Computed values

Formula & Space group & System & Method & Result & experiment \\
\hline
Cd3Mg4S4Se3 & R3m, rhombohedral & +2.4% equibiaxial strain in (11-20), other strain components zero & DFT (LDA) & electron band mass 0.15 m_e & - \\
CaC2 & P-1, triclinic & initialized in form 1 of P-1 & DFT-PBEsol & structural energy difference relative to the I4/mmm form -0.63 meV/atom & - \\
LiInS2 & P3m1, trigonal & - & DFT-PBE & formation enthalpy -0.9 eV atom⁻¹ & - \\
rock-salt NaCl & Fm-3m & - & PBEsol+SOC & Hill-averaged Poisson ratio 0.254; longitudinal wave speed cL in a polycrystal 4.585 km s⁻¹; shear sound speed (polycrystalline) 2.632 km s⁻¹; ΘD (elastic) 310.6 K & Poisson's ratio 0.249 (NaCl type, polycrystal, Voigt average from single-crystal elastic constants), longitudinal speed of sound 4.6 km/s (halite), transverse speed of sound 2.612 km/s (B1 rock salt, 300 K, ultrasonic measurement on single crystals), Debye temperature 281 K (rock salt) \\